C19H14NOPS (space group P-1) by r2SCAN+rVV10 => ΔH$_{f}$ -0.04 eV per atom
h-yttrium indate by DFT-r2SCAN => r²SCAN bandgap excluding SOC 2.64 eV; vs experiment: band gap 3.8 eV (powder, diffuse reflectance edge)
monoclinic V$_{2}$Bi$_{4}$O$_{11}$ (space group P2$_{1}$/c, No. 14) by DFT-HSE06 => computed direct band gap 3.57 eV, computed fundamental gap including spin–orbit effects 3.44 eV, computed minimum direct band gap with spin-orbit coupling 3.46 eV
monoclinic In$_{3}$Au$_{2}$Ba$_{2}$ (space group C2/m, No. 12) by DFT-r2SCAN (remark: metallic, and in good metals electrons carry most of the heat) => B/G 2.72, P-wave velocity V$_{P}$ 2.83 km/s, shear wave velocity 1.41 km/s, Debye velocity 1.58 km/s, Debye temperature θ$_{D}$ 153 K, minimum lattice thermal conductivity 0.33 W/(m K)